- Sr2AuBiO6 (#12), (010) in-plane biaxial strain of -0.8%: r2SCAN meta-GGA calculated smallest direct gap 1.938 eV
- MnReIr10 (#12): revTPSS calculated band gap 0.00 eV
- LuCd (#166): DFT-LDA density of states within about 0.4 eV of the Fermi level 0.802 states/eV per atom
- PrYO2 (R-3m): TM net moment 0.51 μB per atom
- Ba4C3F (#221): DFT (PBEsol) (remark: doubtful: the cell is unstable against strain in DFT) elastic constant C11 8.09 GPa, elastic constant C12 68.34 GPa, elastic constant C44 21.59 GPa
- 1T-palladium diselenide (#164): r²SCAN+SOC calculated band gap 0.00 eV [experiment: PdSe2 (Pbca): band gap 0.4 eV (powder, resistivity)]
- Mo2Co3Ni (#187): r2SCAN meta-GGA (remark: doubtful) energy of formation 0.27 eV per atom
- Mg2CuGaSe4 (I-42m), +1.6% uniaxial strain along [110]: DFT-LDA calculated band gap 0.84 eV
- K2Na2SiO4 (C2/m): DFT (PBEsol) lowest optical phonon at the zone centre (negative if imaginary) -293.7 cm⁻¹
- Cs3TlF4 (#160), under biaxial strain of +2% in the (0001) plane, other dimensions fixed: DFT (PBEsol) lowest optical phonon at the zone centre (negative if imaginary) 36.18 cm⁻¹
- Cd2HgZnTe4 (#115): DFT-LDA volume 31.6 Å³ per atom
- Nb3Bi (#223): r2SCAN meta-GGA density 10.55 g/cm³, mean distance to the nearest neighbour 2.756 Å, lattice constant a 5.354 Å, mean distance from Bi to its 12 nearest neighbours 2.993 Å [experiment: a = 5.32 Å (A15)]
- Ga3Al2BAs6 (#156): BEEF-vdW volume 22.4 Å³ per atom
- NaLiBe2Sb2 (#164): DFT (PBEsol) elastic constant C13 13.23 GPa, elastic constant C33 45.55 GPa, elastic constant C44 12.42 GPa, Poisson's ratio (Hill average) 0.239, longitudinal speed of sound in a polycrystal 4.147 km/s, transverse speed of sound in a polycrystal 2.429 km/s
- GeSi2 (#74), (001) in-plane biaxial strain of -1%: HSE06 hybrid DFT calculated band gap 0.93 eV
- ZrCu2Ge2 (#69): DFT (PBEsol) (remark: doubtful: it relaxed to a cell whose proportions differ from the given one's by over 8%) volume 15.1 Å³ per atom
- Ba2CuAl7 (#115): r2SCAN meta-GGA energy of formation -0.24 eV per atom
- ZnAl2O4 (Cmcm): r²SCAN+D3(BJ)-ATM calculated smallest direct gap 4.648 eV
- CoAuIn3 (#156), 9 GPa: MS2 density of states within about 0.2 eV of the Fermi level 0.300 states/eV per atom
- marcasite-type FeSe2 (Pnnm), +3% biaxial strain in the (010) plane: PET-OMAD-S (machine-learned potential) energy relative to the unstrained cell 25.44 meV/atom, mean in-plane stress, positive in tension 8.118 GPa
- Mg4TaNbN6 (#8), under biaxial strain of +2.4% in the (100) plane, other dimensions fixed: HSE06 hybrid DFT calculated band gap 3.83 eV
- Mg4CdZnO6 (#164): mBJ reflectance at 589 nm 7.098 %, refractive index at 589 nm 1.726, extinction coefficient at 589 nm 0.000, refractive index at 193 nm 1.891, extinction coefficient at 193 nm 0.332
- germanium(IV) oxide (#33), -1% [100] uniaxial strain: HSE06 hybrid DFT calculated smallest direct gap 5.780 eV, energy relative to the unstrained cell 0.220 meV/atom, uniaxial stress, positive in tension -0.434 GPa [experiment: unstrained GeO2 (rutile, P42/mnm): band gap 4.68 eV]
- In2Al2As3Bi (#38): r2SCAN meta-GGA calculated band gap 0.00 eV
- Sc3Pt2Au (#123): HSE06 hybrid DFT energy of formation -1.21 eV per atom
- La6Ga2NO (#225): r2SCAN meta-GGA volume 25.5 Å³ per atom
- PbRuTeO6 (#149), under biaxial strain of +2% in the (0001) plane, other dimensions fixed: SOGGA net moment 0.22 μB per atom
- Be3Zn2Te5 (#160): DFT (PBEsol) volume 24.4 Å³ per atom
- boron nitride (#42), strained +4.5% in shear between [100] and [010]: rVV10 (remark: without LO-TO splitting) top optical phonon 1322 cm⁻¹ [experiment: unstrained BN (hexagonal, AA' stacking, P63/mmc): highest zone-centre phonon 1367 cm⁻¹ (infrared spectroscopy)]
- C15 NbCo2, (001) in-plane biaxial strain of +1%: r2SCAN meta-GGA (remark: without LO-TO splitting) top optical phonon 350 cm⁻¹
- TlHfS2Cl (P21/m), +1.5% uniaxial strain along [010]: r2SCAN meta-GGA (remark: without LO-TO splitting) top optical phonon 332 cm⁻¹
- MoSiGe (P3212): EV93 (remark: doubtful: the gap is so narrow that the bands may be crossed or inverted) calculated smallest direct gap 0.482 eV